First-principles data

Crystal & Symmetry & System & Functional & Result & expt. \\
\hline
GaAlN2 & R3m & - & r2SCAN+rVV10 & computed smallest direct gap 3.170 eV & - \\
MoCl$_3$ & - & freestanding sheet, biaxial in-plane strain ε = +3.6% & GGA-PBE & computed smallest direct gap 0.248 eV & - \\
Sn2GeS6 & - & sheet & HSE & computed smallest direct gap 2.370 eV & - \\
SnGe$_5$N$_8$ & F$\bar{4}$3m, no. 216 & -1.6% [001] uniaxial strain & HSE06@PBE & computed smallest direct gap 2.627 eV & - \\
MoW$_2$Se$_6$ & - & freestanding sheet & HSE06@PBE & computed smallest direct gap 2.088 eV & - \\
HfPtSn & F$\bar{4}$3m, no. 216 & - & B3PW91 & computed smallest direct gap 2.999 eV & - \\
ScBiAl2O6 & R3 & +3% biaxial strain in the (0001) plane & HSE & computed smallest direct gap 4.114 eV & - \\
Zn$_2$GeSiN$_4$ & P2$_1$, no. 4 & - & GGA-PBE & computed smallest direct gap 2.841 eV & - \\
cubic BaTiO3 & Pm-3m & +2% uniaxial strain along [001] & GGA-PBEsol & computed smallest direct gap 1.850 eV & unstrained BaTiO3 (Pm-3m): band gap = 3.41 eV (thermal gap from high-temperature equilibrium conductivity (above 600 C), conductivity minimum vs PO2) \\
CoF2 & P42/mnm & on the lattice of MnF2 & r2SCANh & computed smallest direct gap 3.903 eV; highest spin moment of any atom 2.801 μB & unstrained CoF2 (rutile, P42/mnm): ordered moment = 2.57 μB (powder, for Co, neutron diffraction) \\
TiSi$_3$O$_8$ & C2, no. 5 & - & HSE & computed smallest direct gap 6.227 eV & - \\
GaAl$_3$As$_4$ & P$\bar{4}$m2, no. 115 & - & r2SCAN+D3(BJ) & computed smallest direct gap 1.783 eV & Ga0.25Al0.75As (alloy, F-43m): smallest direct gap = 2.42 eV (300 K, Schottky barrier photoresponse) \\
TaVSe5 & Pm & -1% biaxial strain in the (001) plane & HSE03 & computed smallest direct gap 0.743 eV & - \\
Mg$_2$SiGeO$_6$ & R3, no. 146 & biaxial ε$_∥$ = +1%, (0001) plane & PBE0@PBE & computed smallest direct gap 7.395 eV & - \\
Hf$_2$ZrTi$_2$S$_{10}$ & - & freestanding sheet & HSE & computed smallest direct gap 1.858 eV & - \\
InGaP2 & Pmc21 & - & GGA-PBE & computed smallest direct gap 0.825 eV & Ga0.5In0.5P (alloy, F-43m): band gap = 1.98 eV \\